Formula; Space group; System; Method; Remark; Result; measured
Pb₂ZrNbO₆; Pmm2; -; vdW-DF-cx; doubtful: it includes the strain energy of another functional's geometry; ΔHf -2.50 eV atom⁻¹; -
MnFePd₃Ni₃; Pmmm; uniaxially strained by +0.8% along [010]; r²SCAN; -; computed bandgap 0.00 eV; -
MnCoPtPd; Pmm2; uniaxially strained by -1.5% along [100]; GGA-PBE; -; "D(E) averaged from about 0.4 eV below to about 0.4 eV above EF 1.034 states/eV per atom; maximum atom-resolved spin moment 3.591 Bohr magnetons; strain energy Es 2.524 meV atom⁻¹; applied uniaxial stress (σ > 0 for tension) -3.760 GPa"; -
rock-salt TaC; Fm-3m; -; SevenNet-l3i5 (machine-learned potential); -; compression modulus 326 GPa; bulk modulus = 330 GPa
CoAg; P-6m2; -; PET-OMat-S (machine-learned potential); -; lowest zone-center optical phonon frequency (negative if imaginary) 84.40 cm⁻¹; -
Al₂Cu; P-3m1; uniaxially strained by +1% along [1-100]; revPBE; -; mean atomic volume 15.0 Å3/atom; unstrained Al2Cu (I4/mcm): volume = 14.96 Å³/atom (diffraction)
Ca₂TiSnO₆; P4/mmm; -; LAK; -; computed min. direct gap 3.253 eV; -
Pt₂Bi; P4/nmm; (100)-plane biaxial strain: +1%; GGA-PBE; -; "D(E) averaged from about 0.2 eV below to about 0.2 eV above EF 0.506 states/eV per atom; strain energy Es 0.620 meV atom⁻¹; mean in-plane normal stress in the tension-positive convention 0.401 GPa"; -
BiAlPAs; P3m1; -; PET-OMat-S (machine-learned potential); without LO-TO splitting; highest optical phonon frequency at Γ 423 cm⁻¹; -
In₄Se₃S; P3m1; -; SevenNet-l3i5+D3(BJ) (machine-learned potential); -; lowest zone-center optical phonon frequency (negative if imaginary) 17.86 cm⁻¹; -
NaLaRu2O6; Fm-3m; -; SevenNet-l3i5 (machine-learned potential); -; ΔHf -1.60 eV atom⁻¹; -
MnAlF₅; Immm; -; DFT-LDA; -; maximum atom-resolved spin moment 4.869 Bohr magnetons; MnAlF5 (phase not stated): ordered moment = 4.05 μB (for Mn, 1.2 K)
HfCo2; Fd-3m; -; GGA-PBEsol; -; "D(E) averaged from about 0.2 eV below to about 0.2 eV above EF 1.325 states/eV per atom; spin polarization around the Fermi energy -0.02 %; maximum atom-resolved spin moment 0.234 Bohr magnetons"; -
cubic perovskite potassium tin iodide; Pm-3m; P = 8 GPa; r²SCAN; -; computed bandgap 0.00 eV; -
HfTa₂N₃; P-3m1; -; GGA-PBE; -; mean atomic volume 11.0 Å3/atom; -
tetragonal calcium titanate perovskite; -; (001)-plane biaxial strain: -1.2%; rigid-ion Morse (force field); -; mean atomic volume 11.1 Å3/atom; unstrained CaTiO3 (I4/mcm): volume = 11.76 Å³/atom (298 K, diffraction)
K2PdBr4; P4/mmm; -; GGA-PBEsol; -; ΔHf -1.29 eV atom⁻¹; formation enthalpy = -908.8 kJ/mol, or -1.346 eV/atom
AgCuCoIn; F-43m; at 10 GPa; SCAN; -; "D(E) averaged from about 0.2 eV below to about 0.2 eV above EF 0.363 states/eV per atom; mean Fermi velocity ⟨vF⟩ 8.733 10⁵ m/s; spin polarization around the Fermi energy -26.96 %; maximum atom-resolved spin moment 1.714 Bohr magnetons"; -
TaW3Se8; Pmm2; +3% biaxial strain in the (010) plane, other dimensions held; PBE+D3(BJ); -; "⟨dNN⟩ 2.565 angstrom; shortest Se–neighbor distance in the first coordination shell 2.560 angstrom; longest Se bond length in the first coordination shell 2.603 angstrom"; -
SnGe₃Si₂N₈; Pm; uniaxially strained by +1.5% along [100]; HSE06@PBE; -; computed bandgap 3.28 eV; -
ScInN₂; P3m1; -; GGA-PBEsol; -; "a-axis lattice constant 3.239 angstrom; c 15.64 angstrom; D_calc 6.583 g cm⁻³; ⟨dNN⟩ 2.264 angstrom"; -
titanium dioxide-II; Pbcn; uniaxially strained by -1% along [001]; DFT-LDA; -; "hole effective mass (harmonic mean over directions) 1.494 mₑ; strain energy Es 0.912 meV atom⁻¹; applied uniaxial stress (σ > 0 for tension) -2.713 GPa"; unstrained TiO2 (anatase, I41/amd): hole mass = 0.8 m_e (298 K)
WMo; R-3m; at 9 GPa; GGA-PBE; -; mean atomic volume 15.9 Å3/atom; -
Mo₄MnFeB₄; P4/m; -; GGA-PBEsol; -; mean atomic volume 10.3 Å3/atom; -
cubic ruthenium tetroxide; -; P = 2 GPa; r²SCAN+D3(BJ); -; hole effective mass (harmonic mean over directions) 3.315 mₑ; -
NaCuPdH₄; I-4m2; -; GGA-PBE; -; computed bandgap 0.00 eV; -
Li₅AgCl₆; P-3m1; uniaxially strained by -1.5% along [1-100]; PET-MAD-S 1.6 (machine-learned potential); -; "strain energy Es 0.619 meV atom⁻¹; applied uniaxial stress (σ > 0 for tension) -0.769 GPa"; -
SiGe; P3m1; (0001)-plane biaxial strain: -0.75%; GGA-PBEsol; -; mean atomic volume 21.2 Å3/atom; -
β-Sn-type indium antimonide; -; (001)-plane biaxial strain: -0.5%; PET-OMAD-S (machine-learned potential); -; "strain energy Es 0.434 meV atom⁻¹; mean in-plane normal stress in the tension-positive convention -0.526 GPa"; -
La4Ni3O10; I4/mmm; -; GGA-PBEsol; -; "a-axis lattice constant 3.794 angstrom; c 27.51 angstrom; D_calc 7.477 g cm⁻³; ⟨dNN⟩ 2.065 angstrom"; "a = 3.843, c = 27.942 Å (single crystal, 301.15 K, single-crystal X-ray diffraction); La4Ni3O10 (Fmmm): density = 7.16 g/cm³ (powder, 298 K, from literature cell parameters, X-ray density)"
NbAl₅; P6₃22; uniaxially strained by +1.6% along [0001]; GGA-PBE; -; "strain energy Es 1.471 meV atom⁻¹; applied uniaxial stress (σ > 0 for tension) 2.142 GPa"; -
aluminum nitride; -; uniaxial ε_[0001] = +1.6%, ε⊥ = 0; GGA-PBE; -; lowest zone-center optical phonon frequency (negative if imaginary) 232.2 cm⁻¹; -